First-principles data

Compound & Space group & Functional & Remark & Result & expt. \\
\hline
hexagonal FeBaO$_2$F & P6$_3$/mmc, No. 194 & r2SCAN+rVV10 & the magnetic order is undecided & maximum local magnetic moment 3.77 Bohr magnetons; magnetisation μ$_{0M}$ 0.29 T; energetic preference for ferromagnetism over the lowest-lying alternative ordering -335 meV per magnetic atom & ordered moment = 3.32 μB (6H hexagonal perovskite, for Fe, 300 K, neutron powder diffraction) \\
CrO(SO4) & P-1 & r2SCAN+rVV10 & the magnetic order is undecided & maximum local magnetic moment 1.98 Bohr magnetons; magnetisation μ$_{0M}$ 0.30 T; energetic preference for ferromagnetism over the lowest-lying alternative ordering 0.0 meV per magnetic atom & - \\
KCoSi2O6 & C2/c & r2SCAN & - & maximum local magnetic moment 2.96 Bohr magnetons; magnetisation μ$_{0M}$ 0.00 T; energetic preference for ferromagnetism over the lowest-lying alternative ordering -40 meV per magnetic atom & - \\
rhombohedral Re$_8$Mn$_7$Sr$_{10}$O$_{44}$ & R-3, No. 148 & r2SCAN+U & the magnetic order is undecided & maximum local magnetic moment 4.21 Bohr magnetons; magnetisation μ$_{0M}$ 0.16 T; magnitude of the spin polarization at the Fermi level 98 %; energetic preference for ferromagnetism over the lowest-lying alternative ordering -13 meV per magnetic atom & - \\
rhombohedral ReMnF$_6$ & R-3, No. 148 & r2SCAN+U & - & maximum local magnetic moment 4.25 Bohr magnetons; magnetisation μ$_{0M}$ 0.21 T & - \\
trigonal CrAlAg$_2$O$_4$ & P-3m1, No. 164 & r2SCAN+U & - & maximum local magnetic moment 2.40 Bohr magnetons; magnetisation μ$_{0M}$ 0.00 T; energetic preference for ferromagnetism over the lowest-lying alternative ordering -20 meV per magnetic atom & - \\
trigonal ZnAgGdP$_2$ & P3m1, No. 156 & r2SCAN & - & maximum local magnetic moment 6.98 Bohr magnetons; magnetisation μ$_{0M}$ 0.00 T; energetic preference for ferromagnetism over the lowest-lying alternative ordering -1 meV per magnetic atom & - \\
orthorhombic FeCsCl$_3$F & Pmma, No. 51 & r2SCAN+U & - & maximum local magnetic moment 3.91 Bohr magnetons; magnetisation μ$_{0M}$ 0.00 T; energetic preference for ferromagnetism over the lowest-lying alternative ordering -117.8 meV per magnetic atom & - \\
orthorhombic SnGaIrEu & Amm2, No. 38 & LDA & - & maximum local magnetic moment 6.62 Bohr magnetons; magnetisation μ$_{0M}$ 0.99 T; magnitude of the spin polarization at the Fermi level 44 %; energetic preference for ferromagnetism over the lowest-lying alternative ordering 6 meV per magnetic atom & - \\
rhombohedral Ni$_2$BiLiO$_6$ & R3, No. 146 & r2SCAN & - & maximum local magnetic moment 1.60 Bohr magnetons; magnetisation μ$_{0M}$ 0.00 T; energetic preference for ferromagnetism over the lowest-lying alternative ordering -3 meV per magnetic atom & - \\
orthorhombic Fe$_2$MoB$_4$ & Immm, No. 71 & PBE & - & maximum local magnetic moment 1.03 Bohr magnetons; magnetisation μ$_{0M}$ 0.00 T; magnitude of the spin polarization at the Fermi level 0.0 %; energetic preference for ferromagnetism over the lowest-lying alternative ordering -16 meV per magnetic atom & - \\
Mn4AsBr5 & No. 12 & r2SCAN+U+rVV10 & - & maximum local magnetic moment 4.48 Bohr magnetons; magnetisation μ$_{0M}$ 0.00 T; energetic preference for ferromagnetism over the lowest-lying alternative ordering -46 meV per magnetic atom & - \\
MnRhO3 & R-3 & r2SCAN+U & - & maximum local magnetic moment 3.75 Bohr magnetons; magnetisation μ$_{0M}$ 0.88 T; magnitude of the spin polarization at the Fermi level 100 %; energetic preference for ferromagnetism over the lowest-lying alternative ordering 5 meV per magnetic atom & - \\
hexagonal Au$_3$CeLa$_2$Te$_3$ & P-62m, No. 189 & PBE & - & maximum local magnetic moment 0.90 Bohr magnetons; magnetisation μ$_{0M}$ 0.00 T; magnitude of the spin polarization at the Fermi level 0.0 %; energetic preference for ferromagnetism over the lowest-lying alternative ordering -30 meV per magnetic atom & - \\
monoclinic CrLaSbO$_6$ & C2, No. 5 & r2SCAN+U & - & maximum local magnetic moment 1.69 Bohr magnetons; magnetisation μ$_{0M}$ 0.00 T; energetic preference for ferromagnetism over the lowest-lying alternative ordering -1 meV per magnetic atom & - \\
rhombohedral MnLa$_2$K$_2$O$_5$ & R3m, No. 160 & r2SCAN & - & maximum local magnetic moment 3.93 Bohr magnetons; magnetisation μ$_{0M}$ 0.00 T; energetic preference for ferromagnetism over the lowest-lying alternative ordering -94 meV per magnetic atom & - \\